{"compound": "Ba(BF₄)₂ (barium tetrafluoroborate)", "space_group": "C2/m, No. 12", "system": "non-spin-polarized", "method": "r2SCAN", "formation enthalpy [eV/atom]": -3.5}
{"compound": "TbNb₆Sn₆", "space_group": "P6/mmm, No. 191", "method": "r2SCAN", "volume [Å3/atom]": 21, "lab value": "volume = 21.12 Å³/atom (293 K, diffraction)"}
{"compound": "defect chalcopyrite zinc aluminum telluride", "system": "bands: r2scan, direction: fastest, kelvin: 300, field: 100, length: 50", "method": "Monte Carlo on r²SCAN's valleys", "peak drift velocity vp of electrons [10⁷ cm/s]": 0.68, "E-field to attain 90% of max. electron velocity [kV/cm]": 68, "relative decrease in electron velocity between the peak-velocity field and twice that field [%]": 12, "electron drift velocity at 100 kV/cm [10⁷ cm/s]": 0.68, "average energy per electron in an electric field of 100 kV/cm [eV]": 0.174, "electron ⟨v⟩ over the first 50 nm travelled at F = 100 kV/cm [10⁷ cm/s]": 0.72}
{"compound": "Th₄ZnGa₃", "space_group": "Amm2, No. 38", "method": "r2SCAN", "volume [Å3/atom]": 26}
{"compound": "Fe₅Ge", "space_group": "P3̄m1, No. 164", "method": "r2SCAN", "formation enthalpy [eV/atom]": -0.1}
{"compound": "Fe7Si", "space_group": "Fm-3m", "method": "r2SCAN", "formation enthalpy [eV/atom]": 0.0}
{"compound": "Cd3Se2S", "space_group": "Cmc21", "method": "r2SCAN", "bulk modulus [GPa]": 54}
{"compound": "CuV2(PO4)3", "space_group": "R-3c", "method": "r²SCAN+U", "maximum local magnetic moment [μB]": 0.88, "saturation magnetization [T]": 0.00, "energy of the lowest non-ferromagnetic order relative to the ferromagnetic state [meV per magnetic atom]": -2}
{"compound": "CdBe₃Te₄", "space_group": "P4̄3m, No. 215", "method": "HSE06", "calculated smallest direct gap [eV]": 2.65}
{"compound": "TmNiGe2", "space_group": "Cmcm", "method": "r2SCAN", "crystallographic density Dx [g/cm³]": 9.07, "energy above the convex hull of competing phases [meV per atom]": 14, "Fermi-level density of states [per eV per atom]": 0.36}
{"compound": "PbIn₂O₅", "space_group": "Pnma, No. 62", "system": "temperature: 300", "method": "r2SCAN", "phonon thermal conductivity κph in the direction where it is highest, from the Boltzmann equation with r2SCAN at 300 K [W/(m·K)]": 2.71, "lattice contribution to the thermal conductivity at 300 K (directional average, single isotope per element, r2SCAN + BTE) [W/(m·K)]": 1.93, "Γ_4ph/Γ_total of heat-carrying phonons at 300 K (r2SCAN, BTE) [%]": 10.0, "κ-weighted median phonon MFP (r2SCAN, BTE, 300 K) [nm]": 17.8, "aa component of the lattice thermal conductivity tensor at 300 K (BTE with r2SCAN force constants) [W/(m·K)]": 1.89, "component of the lattice thermal conductivity tensor along b at 300 K (DFT-r2SCAN, BTE) [W/(m·K)]": 2.71}
{"compound": "Li₄Nb₂O₅", "space_group": "Cmmm, No. 65", "method": "r2SCAN", "remark": "the magnetic order is undecided", "maximum local magnetic moment [μB]": 0.21, "saturation magnetization [T]": 0.00, "absolute value of the spin polarization at EF [%]": 0.00, "energy of the lowest non-ferromagnetic order relative to the ferromagnetic state [meV per magnetic atom]": -4}
{"compound": "Ba2GaGeP", "space_group": "P21/m", "method": "derived from AMSET without the carriers' screening of phonons (r²SCAN's bands fitted to HSE06's, with spin-orbit coupling), and from the phonons' Boltzmann equation (r²SCAN)", "ZT_max (n-type, T = 600 K, κph scaled from 300 K)": 0.78}
{"compound": "Sn₂Te₃", "space_group": "R3̄m, No. 166", "system": "temperature: 300", "method": "Boltzmann equation in PET-MAD, on a structure that the potential relaxed and DFT didn't", "remark": "without scattering by electrons; metallic, and in good metals electrons carry most of the heat; the lattice part leaves out scattering by electrons, so may be too high", "κph,b (300 K, MLIP + BTE) [W/(m·K)]": 3.99, "c-axis κ_lat at 300 K from Boltzmann transport with a machine-learned force field [W/(m·K)]": 0.65}
{"compound": "BaSr(O2)2", "space_group": "C2/m", "method": "r2SCAN", "bulk modulus [GPa]": 56}
{"compound": "chalcopyrite ZnGeSb₂", "method": "HSE06", "calculated electronic band gap [eV]": 0.6}
{"compound": "TiSn₇O₁₆", "space_group": "Immm, No. 71", "method": "r2SCAN", "bulk modulus [GPa]": 210}
{"compound": "Ba5Bi3", "space_group": "P63/mcm", "method": "r²SCAN+rVV10, at 300 K with vibrations", "phonon-corrected volume V at 300 K from the r2SCAN meta-GGA [Å3/atom]": 44.88}
{"compound": "LaNi₂GeAs", "space_group": "P4/nmm, No. 129", "method": "phonons alone in r²SCAN, at 300 K", "electron MFP at 300 K (r²SCAN, incl. SOC correction if any) [nm]": 6.4, "intrinsic (phonon-limited) resistivity ρ at 300 K [uOhm cm]": 25.45}
{"compound": "Cd3Te2S", "space_group": "Cmc21", "system": "light: sun, lifetime: 1, gap: HSE06, bands: semilocal", "method": "HSE06, with r²SCAN's spin-orbit correction", "calculated absorber band gap in the cell [eV]": 1.57}
{"compound": "Cu₅Ag₄", "space_group": "I4/mmm, No. 139", "method": "r2SCAN", "modulus of rigidity (G) [GPa]": 32, "tensile modulus [GPa]": 88}
{"compound": "Ba₃Si₂As₄", "space_group": "C2/c, No. 15", "method": "HSE06", "calculated electronic band gap [eV]": 1.4}
{"compound": "RbPrTe₄(111) surface", "space_group": "P4/nbm, No. 125", "method": "r²SCAN+rVV10", "γ_surf [J m-2]": 0.5}
{"compound": "YZr₂N₃", "space_group": "P3̄m1, No. 164", "method": "r2SCAN", "crystallographic density Dx [g/cm³]": 6.79, "energy above the convex hull of competing phases [meV per atom]": 10, "cohesive energy [eV/atom]": 6.93, "Fermi-level density of states [per eV per atom]": 0.25}
{"compound": "CaMgS₂", "space_group": "R3̄m, No. 166", "method": "r2SCAN", "modulus of rigidity (G) [GPa]": 45, "tensile modulus [GPa]": 112}
{"compound": "TbAlSi₂(0001) surface", "space_group": "P3̄m1, No. 164", "method": "r2SCAN", "γ_surf [J m-2]": 0.8}
{"compound": "SrRuO₄", "space_group": "I4₁/a, No. 88", "method": "r²SCAN+U", "volume [Å3/atom]": 15}
{"compound": "CuNb₂Te₄", "space_group": "Pm, No. 6", "method": "r²SCAN+rVV10", "crystallographic density Dx [g/cm³]": 7.36, "energy above the convex hull of competing phases [meV per atom]": 18, "cohesive energy [eV/atom]": 4.41, "Fermi-level density of states [per eV per atom]": 0.43}
{"compound": "HgTi(AsO4)2", "space_group": "C2/m", "method": "r2SCAN", "modulus of rigidity (G) [GPa]": 34, "tensile modulus [GPa]": 82}
{"compound": "Sc5O", "space_group": "C2/c", "system": "(111) surface", "method": "r2SCAN", "work function [eV]": 3.4}
{"compound": "Sr₂SnO₄ (distrontium stannate)", "space_group": "Cmce, No. 64", "method": "HSE06", "total (electronic + ionic) dielectric constant": 20}
{"compound": "Cd₂FeSbO₆", "space_group": "R3, No. 146", "method": "r2SCAN", "volume [Å3/atom]": 12}